First-principles data

Task: estimate the DFT-PBEsol result for Hf₃Sc₂C₄P in R3m, No. 160.
Answer: density of states N(E) averaged over approximately E_F ± 0.2 eV 0.262 states/eV per atom

Task: estimate the DFT (LDA) result for CuPt-ordered Ga₀.₅Al₀.₅As in R3m, No. 160 (under uniaxial strain of -2.25% in the [0001] direction, other dimensions fixed) (remark: without LO-TO splitting).
Answer: ω_max(Γ) 379 cm-1

Q: What does DFT-PBE give for Bi₂Na₂Te₃Se in Imm2, No. 44?
A: The ρ_calc is 6.023 g/cc, the average nearest-neighbor distance is 3.073 Å, the lattice parameter a is 6.221 Å, the unit-cell edge length b is 6.290 Å, the c-axis lattice parameter is 13.04 Å and the mean Te-site bond distance (CN = 6) is 3.204 Å.

Q: What does DFT-PBEsol give for MoZrN₂ in P-3m1, No. 164?
A: The cell volume per atom is 10.8 Å³/atom.

Q: What does WC give for NiPtFe₂ in Pmmm, No. 47 (+0.8% equibiaxial strain in (010))?
A: The density of states N(E) averaged over approximately E_F ± 0.2 eV is 0.634 states/eV per atom, the Fermi-surface average of v_F is 3.969 10⁵ m/s, the spin polarization near E_F is -42.21 % and the largest on-site spin moment is 2.663 μB.

Task: estimate the DFT-r2SCAN result for bcc Mo.
Answer: density of states N(E) averaged over approximately E_F ± 0.2 eV 0.545 states/eV per atom and Fermi-surface average of v_F 8.234 10⁵ m/s

Q: What does DFT-PBEsol give for rock-salt SnAs in Fm-3m?
A: The cell volume per atom is 23.4 Å³/atom.

Q: What does PET-OMAD-S (machine-learned potential) give for fluorite-type LaH₂?
A: The lowest ω_opt(Γ) (< 0 if imaginary) is 606.4 cm-1.

Task: estimate the PET-OMAD-S (machine-learned potential) result for AlGaZnO₄ in Imma, No. 74 (-0.5% equibiaxial strain in (001)).
Answer: cell volume per atom 9.9 Å³/atom

Task: estimate the DFT-PBEsol result for hexagonal GeO₂ (under 3 GPa pressure).
Answer: lowest ω_opt(Γ) (< 0 if imaginary) 125.6 cm-1

Q: What does revPBE give for Nb₄HfN₅ in Immm, No. 71 (remark: doubtful: it includes the strain energy of another functional's geometry)?
A: The E_f is -0.99 eV per atom.

Q: What does PW91 give for C15 Al₂Sc in Fd-3m, No. 227?
A: The density of states N(E) averaged over approximately E_F ± 0.2 eV is 0.604 states/eV per atom.

Q: What does PBE+D3(BJ) give for SbVSe₄ in P-6m2, No. 187?
A: The density of states N(E) averaged over approximately E_F ± 0.2 eV is 0.430 states/eV per atom, the spin polarization near E_F is -23.57 % and the largest on-site spin moment is 0.965 μB.

Q: What does DFT-PBEsol give for HfSiO4 in Cmmm (at 3 GPa)?
A: The longest center-to-vertex distance in the Si coordination polyhedron is 1.870 Å and the relative change in volume ΔV/V_0 is -1.129 %.

Q: What does PET-MAD-S 1.6 (machine-learned potential) give for Sn4SSeTe2 in Pmm2?
A: The E_f is -0.33 eV per atom.

Task: estimate the revPBE+D3(BJ) result for a 2D form of AuI (remark: doubtful: it relaxed to a cell whose proportions differ from the given one's by over 8%).
Answer: electron band mass 1.06 m_0

Task: estimate the PBE+D3(BJ) result for VMoS₄ in P-3m1, No. 164 ([1-100] axis strained uniaxially by +0.5%).
Answer: computed energy gap 0.00 eV

Q: What does WC give for In₃PSb₂ in I-4m2, No. 119 (+1.5% equibiaxial strain in (001))?
A: The ΔE vs. the undeformed cell is 2.662 meV atom⁻¹ and the direction-averaged in-plane stress σ_ip (positive for tension) is 0.910 GPa.

Q: What does MACE-MPA-0 (machine-learned potential) give for WPtS2Se2 in C2/m (remark: doubtful: it includes the strain energy of another functional's geometry)?
A: The E_f is -0.19 eV per atom.

Q: What does DFT (LDA) give for PtLi₂H₄ in I4/mmm, No. 139?
A: The hole eff. mass (directional harmonic avg.) is 1.007 m_0.

Q: What does vdW-DF2 give for NiAg₂GeO₄ in Pmm2, No. 25 (-1% equibiaxial strain in (001))?
A: The density of states N(E) averaged over approximately E_F ± 0.2 eV is 0.242 states/eV per atom, the spin polarization near E_F is 53.61 % and the largest on-site spin moment is 0.784 μB.

Q: What does RPBE+D3 give for epsilon-InSe in P-6m2?
A: The cell volume per atom is 30.3 Å³/atom.

Q: What does DFT-r2SCAN give for FeCrF5 in P-1?
A: The largest on-site spin moment is 3.720 μB.

Task: estimate the GW (G0W0 from PBE) result for wurtzite CdTe.
Answer: computed lowest direct bandgap 1.216 eV
Experimentally, CdTe (P63mc) has a band gap of 1.47 eV (film, UV-Vis absorption).

Task: estimate the MACE-MPA-0 (machine-learned potential) result for CuZn4O5 in R3m.
Answer: bulk modulus K 126 GPa

Q: What does DFT-PBE give for TaNBr in Cmmm, No. 65?
A: The density of states N(E) averaged over approximately E_F ± 0.2 eV is 0.454 states/eV per atom.

Q: What does DFT-PBE give for ZnSnO2 in P4mm (remark: doubtful)?
A: The electron band mass is 0.32 m_0.

Task: estimate the DFT-PBEsol result for PdHfSi in Pnma, No. 62.
Answer: E_f -1.03 eV per atom

Q: What does GFN1-xTB (tight binding) give for a 2D form of ordered W₀.₅Mo₀.₅Se₂ (in-plane ε_xx = ε_yy = +2%) (remark: doubtful)?
A: The hole eff. mass (directional harmonic avg.) is 0.937 m_0.

Task: estimate the PBE+U result for EuBa₈B₆N₁₂ in Pm-3m, No. 221.
Answer: net magnetization 0.26 μ_B/atom

Task: estimate the DFT-PBEsol result for zinc blende Sn₀.₅Ge₀.₅.
Answer: total-energy difference E − E_P3m1 -46.37 meV atom⁻¹

Q: What does PET-MAD-S 1.6+D3(BJ) (machine-learned potential) give for SnSiC2 in R3m?
A: The C44 is 104.0 GPa.